Computed values

Q: What does DFT-LDA give for NbN (niobium(III) nitride) [I41md, #109]?
A: The volume is 10.4 Å³ per atom.
In the lab, NbN (Fm-3m) shows a volume of 10.50 Å³/atom (diffraction).

Task: estimate the DFT (PBE) result for CuO [P42/mmc] (-2.25% biaxial strain in the (001) plane).
Answer: strain normal to the (001) plane 1.765 %